Computed values

At the PBE+D3(BJ) level, PbSnCs4Cl12 in P4/mmm shows a mean electron effective mass of 0.66 electron masses.
According to RPBE, ZnZrP in P31m has a density of states within about 0.4 eV of the Fermi level of 0.533 states/eV per atom.
At the r2SCAN level, a zirconium atom occupying a niobium lattice site (Zr_{Nb}) in niobium monophosphide in I4_1md (on 1 of 18 sublattice sites) shows a calculated gap between filled and empty levels of 0.000 eV.
At the PBEsol level, a (10-11)-oriented dibarium nitride surface in R-3m (film thickness 6.7 Å) shows a calculated band gap of 0.00 eV. In the lab, bulk Ba2N (R-3m) shows a band gap of 0 eV (metallic, no gap).
According to PBE, CeB2C2 in P4/mbm (remark: doubtful) has a density of states within about 0.4 eV of the Fermi level of 0.851 states/eV per atom and a spin polarisation near the Fermi level of 50.85 %.
At the PBEsol level, a neutral gold-on-tin antisite (Au_{Sn}) (next to 3 Au and 3 Cu) in Sn2CuAu in P-6m2 (32-atom supercell, elemental reference states) (remark: doubtful) shows a formation energy of 0.69 eV.
According to MACE-MPA-0+D3(BJ) (machine-learned potential), Cd6SeTe5 in Cm has a shear modulus (Hill average) of 10.76 GPa and a Young's modulus (Hill average) of 29.56 GPa.
According to r2SCAN, Y3In3AlGaN8 in Cm (remark: doubtful: the cell and its end members may not have kept one structure) has an energy of mixing from Y3In3Al2N8 and Y3In3Ga2N8 in the Cm structure of -0.916 meV/atom.